{"compound": "Cu2GeO3", "space_group": "No. 36", "system": "temperature: 300", "method": "hybrid DFT (HSE06)", "lattice thermal conductivity along c at 300 K by the Boltzmann equation in HSE06 [W/(m K)]": 1.83}
{"compound": "Sr2As2O7", "space_group": "C2/m", "method": "TASK", "theoretical band gap [eV]": 5.55}
{"compound": "Li3TaO4", "space_group": "No. 13", "observed": "Li3TaO4 (C2/c): volume 9.39 Å³/atom (diffraction)", "method": "r²SCANh", "volume [Å³ per atom]": 9.2}
{"compound": "YScO2", "space_group": "No. 166", "method": "r²SCAN, with independent particles", "film's extinction coefficient k at 193 nm": 0.73, "film's refractive index n at 193 nm": 1.91, "thickness for an optical density of 3 at 193 nm [nm]": 146}
{"compound": "hexagonal antiperovskite Ba3BiN", "method": "hybrid DFT (HSE06)", "theoretical band gap [eV]": 1.41}
{"compound": "Li2MgGeS4", "space_group": "I-4", "method": "DFT (r2SCAN)", "energy of formation [eV per atom]": -1.20}
{"compound": "Bi3InTa4O16", "space_group": "P2", "system": "(011) surface", "method": "DFT (r2SCAN)", "surface energy [J/m²]": 0.91}
{"compound": "ZrTaC2", "space_group": "No. 123", "method": "DFT (r2SCAN)", "bulk modulus [GPa]": 283}